DFT results

FeCo2Ga3 (P4/mmm, No. 123), +3% (001) biaxial strain, out-of-plane dimension fixed by PBEsol (remark: doubtful) => strain-induced change in total energy 25.99 meV per atom
PbPtO3 (Cmcm, No. 63) by PBEsol (remark: doubtful: the gap is so narrow that the bands may be inverted) => m_e* 0.77 m_0
BaSnF6 (Fm-3m, No. 225), (111) biaxial strain, ε = -0.8% by HSE06 => m_e* 0.68 m_0
Sc2Nb2Fe2SiGe3 (Cm, No. 8), (100) biaxial strain, ε = +0.75% by PBEsol => DOS within ~0.2 eV of E_F 0.713 states/eV per atom, strain-induced change in total energy 1.451 meV per atom, average in-plane normal stress (+ tensile, − compressive) 1.957 GPa
C6H3Cl3 (C2/c, No. 15), (001) biaxial strain, ε = -2.4% by evGW@r²SCAN => calculated band-gap energy 6.95 eV
Ge4SnS2Se3 (R-3m) by PBEsol => formation energy from the elements -0.28 eV atom⁻¹
GaGe (F-43m, No. 216) by PET-OMat-S (machine-learned potential) => V/N 24.6 Å³/atom
CdZnS2 (Amm2) by OFR2 => threshold energy for strong absorption (10 per micrometer) 2.575 eV, R(589 nm) 28.02 %, refractive index n (λ = 589 nm) 3.241, extinction coefficient at 589 nm 0.156, refractive index n (λ = 193 nm) 2.195, extinction coefficient at 193 nm 1.709
MgZnAl4Se8 (R3m, No. 160) by PBEsol => m_e* 0.12 m_0
LiHg2TlSe4 (I-42m, No. 121), with the lattice vectors of LiHg2TlS4 by HSE06 => calculated band-gap energy 1.07 eV
KBiSn2O6 (R3, No. 146) by r2SCAN => elastic stiffness coefficient c33 205.4 GPa, elastic stiffness coefficient c44 73.94 GPa, ν_VRH 0.270, longitudinal sound speed in the polycrystalline material 5.692 km s⁻¹, S-wave velocity of the polycrystalline material 3.193 km s⁻¹, Debye temperature derived from elastic moduli 443.7 K
Ni3Bi (I4/mmm) by r2SCAN => unit cell dimension a 3.813 Å, unit-cell edge length c 7.456 Å, density 11.80 g/cm3, ⟨d_NN⟩ 2.666 Å
MgV2ZrO6 (R3), no spin by r2SCAN => unit cell dimension a 5.121 Å, unit-cell edge length c 13.73 Å, density 5.005 g/cm3, ⟨d_NN⟩ 1.971 Å
Ag3Co3Al (R3m, No. 160) by EAM (force field) => V/N 14.6 Å³/atom
CaZnAsI (R-3m, No. 166), [1-100]–[0001] shear strain: +3.6% by SOGGA => hole effective mass (harmonic mean over directions) 0.271 m_0
wurtzite BP (P63mc) by LDA => V/N 11.3 Å³/atom; vs experiment: BP (F-43m): volume 11.77 Å³/atom (diffraction)
PdNb2Se6 (C2/m, No. 12), (100) biaxial strain, ε = -1% by r²SCAN+D3(BJ) => calculated band-gap energy 0.00 eV
alpha-MoO3, (100) biaxial strain, ε = +1.6% by HSE06 => calculated lowest direct band-gap energy E_dir 4.332 eV; vs experiment: MoO3 (orthorhombic alpha-MoO3, Pnma): smallest direct gap 3.2 eV (nanostructure, diffuse reflectance spectroscopy)
ZrPdGe (Pnma, No. 62) by PET-OMAD-S (machine-learned potential) => V/N 16.7 Å³/atom
C10H4P2S2 (P21/c) by HSE06+D3(BJ) (remark: doubtful: the k-mesh, or the interpolation on it, may be too coarse) => DOS within ~0.4 eV of E_F 0.093 states/eV per atom
CsRbK2Pt2Te4 (C2, No. 5), (010) biaxial strain, ε = +1% by r2SCAN => strain-induced change in total energy 1.472 meV per atom, average in-plane normal stress (+ tensile, − compressive) 0.663 GPa
Pb3TeSeI2 (Cm, No. 8) by PBEsol => m_e* 0.29 m_0
Ni5Cu7 (Cmmm, No. 65) by SevenNet-l3i5 (machine-learned potential) => wavenumber of the lowest-lying optical phonon at the Brillouin zone centre (negative if imaginary) 77.20 cm-1
Tl2TeCl4I2 (I4/m, No. 87) by HSE06 => formation energy from the elements -0.72 eV atom⁻¹
BiTaS4 (C2/m, No. 12) by r²SCAN+D3(BJ) => V/N 23.5 Å³/atom
NbV4Rh5 (P4/mmm, No. 123), +2.4% strain along the [100] axis, no transverse cell relaxation by r2SCAN => ⟨d_NN⟩ 2.654 Å, minimum distance from Nb to its nearest neighbors 2.750 Å, longest Nb–X distance (X = first-shell neighbor) 2.844 Å
La2NiAlO6 (R-3), spins ferromagnetic by r2SCAN => DOS within ~0.4 eV of E_F 0.208 states/eV per atom, spin polarisation near the Fermi level 99.67 %, largest atomic spin magnetic moment 0.996 μ_B
SrAl2SnO6 (P-3m1, No. 164) by PBE0 => calculated band-gap energy 3.60 eV
full-Heusler MnCo2Al by PET-OMat-S (machine-learned potential) => modulus of rigidity (Hill average) 107.6 GPa, Hill Young's modulus E_H 275.7 GPa, elastic stiffness coefficient c11 303.2 GPa, elastic stiffness coefficient c12 162.4 GPa, elastic stiffness coefficient c44 143.1 GPa, ν_VRH 0.281
CoFe2Ni5 (Cmmm, No. 65) by MEAM (force field) => wavenumber of the lowest-lying optical phonon at the Brillouin zone centre (negative if imaginary) 123.5 cm-1
KBiSTe (P21/m) by DD-r²SCANH (remark: doubtful: a label or description may not fit the structure that was computed) => calculated band-gap energy 1.87 eV
BaSr3Au4Si4 (C2/m, No. 12) by r2SCAN => V/N 25.3 Å³/atom